Simulation summary

At the DFT (PBEsol) level, HfZr2Pt3Sn3 [Amm2] (remark: without LO-TO splitting) shows a highest-frequency Γ mode without LO–TO splitting of 205 cm-1.
At the DFT (PBEsol) level, Al4 As1 P1 Sb2 [Amm2, No. 38] (remark: without LO-TO splitting) shows a highest-frequency Γ mode without LO–TO splitting of 373 cm-1.
At the LDA+SOC level, F2 I1 K1 [P63/mmc, No. 194] (ε_biax = +3% in the (10-10) plane) (remark: without LO-TO splitting) shows a highest-frequency Γ mode without LO–TO splitting of 470 cm-1.
Experimentally, unstrained Ag1 O4 S1 (beta, monoclinic CuSO4-related, P21/c) has a highest zone-centre phonon of 1184 cm⁻¹ (powder, Raman spectroscopy). According to r2SCAN meta-GGA, Ag1 O4 S1 [P-1, No. 2] (ε_biax = -1.5% in the (010) plane) (remark: without LO-TO splitting) has a highest-frequency Γ mode without LO–TO splitting of 1095 cm-1.
At the GFN1-xTB (tight binding) level, Pt4 S3 Se7 Sn1 [P3m1, No. 156] (remark: without LO-TO splitting) shows a highest-frequency Γ mode without LO–TO splitting of 278 cm-1.
At the r2SCAN meta-GGA level, CrB-type ScSi (-3% [010] uniaxial strain, lateral dimensions fixed) (remark: without LO-TO splitting) shows a highest-frequency Γ mode without LO–TO splitting of 415 cm-1.
As measured, I1 Rb1 (Fm-3m) has a highest zone-centre phonon of 76 cm⁻¹ (film, far-infrared transmission). At the DFT (PBEsol) level, I1 Rb1 [F-43m, No. 216] (remark: without LO-TO splitting) shows a highest-frequency Γ mode without LO–TO splitting of 77 cm-1.
According to r2SCAN meta-GGA, MgCdSSe [R3m] (remark: without LO-TO splitting) has a highest-frequency Γ mode without LO–TO splitting of 307 cm-1.
According to r2SCAN meta-GGA, K1 Se4 Te1 Tl1 [Cm, No. 8] (biaxially strained by +2.4% in the (001) plane, cell otherwise fixed) (remark: without LO-TO splitting) has a highest-frequency Γ mode without LO–TO splitting of 256 cm-1.
At the DFT (PBEsol) level, Cr4 Nb1 Sc1 [F-43m, No. 216] (remark: without LO-TO splitting) shows a highest-frequency Γ mode without LO–TO splitting of 383 cm-1.
According to r2SCAN meta-GGA, Ni1 V1 [P4/mmm, No. 123] (remark: without LO-TO splitting) has a highest-frequency Γ mode without LO–TO splitting of 287 cm-1.
At the PET-OMat-S (machine-learned potential) level, Pb2MgS3 [P-3m1] (remark: without LO-TO splitting) shows a highest-frequency Γ mode without LO–TO splitting of 262 cm-1.